Calculated properties

BaSr3Cd2Sb4 [Cm]; HSE06 hybrid DFT; calculated bandgap 1.14 eV
W₂TiSi₂C₅ [R3m, rhombohedral], uniaxially strained by +1% along [0001]; optB86b-vdW; calculated bandgap 0.00 eV
LuGaSe2 [R-3m]; TASK; calculated bandgap 1.60 eV
anatase-type stannic oxide; HSE06 hybrid DFT; calculated bandgap 3.47 eV [expt.: SnO2 (phase not stated): band gap 3.6 eV (bulk, approximate)]
Ti4C3 [Cmmm]; HSE06 hybrid DFT; calculated bandgap 0.00 eV
cadmium tin oxide CdSn₂O₅ [Cmcm, orthorhombic]; DD-r²SCANH+SOC; calculated bandgap 3.26 eV
α-silver aluminum oxide, +0.8% (10-10) biaxial strain; DFT (PBEsol); calculated bandgap 1.41 eV [expt.: unstrained AgAlO2 (3-layer polytype, R-3m): band gap 3.2 eV (powder, diffuse reflectance)]
tin silicide SnSi₁₁ [Pmm2, orthorhombic]; r²SCAN+rVV10; calculated bandgap 0.33 eV
MgIn₂GeN₄ [I-4, tetragonal], constrained to the MgGa₂GeN₄ lattice; HSE06 hybrid DFT; calculated bandgap 2.86 eV
La-Co-Al compound LaCoAl₅ [P4/mmm, tetragonal], pressure: 6 GPa; N12-SX; calculated bandgap 0.00 eV
BaCoNiP2 [I-4m2]; DFT (PBEsol); calculated bandgap 0.00 eV
Mg-Cu-Zn compound MgCu₂Zn₃ [Cmmm, orthorhombic]; HSE06 hybrid DFT; calculated bandgap 0.00 eV
Ti-Mo-Cu compound TiMoCu₆ [P4/mmm, tetragonal]; BLYP; calculated bandgap 0.00 eV
hafnium ditelluride [P6₃mc, hexagonal], constrained to the TiTe₂ lattice; HSE06 hybrid DFT; calculated bandgap 0.00 eV
Mn-Cu-Ga compound MnCuGa [P6₃/mmc, hexagonal], +2.4% (11-20) biaxial strain; WC; calculated bandgap 0.00 eV
Zn3Al3SbAs2Se3 [Cm]; DFT (PBEsol); calculated bandgap 0.90 eV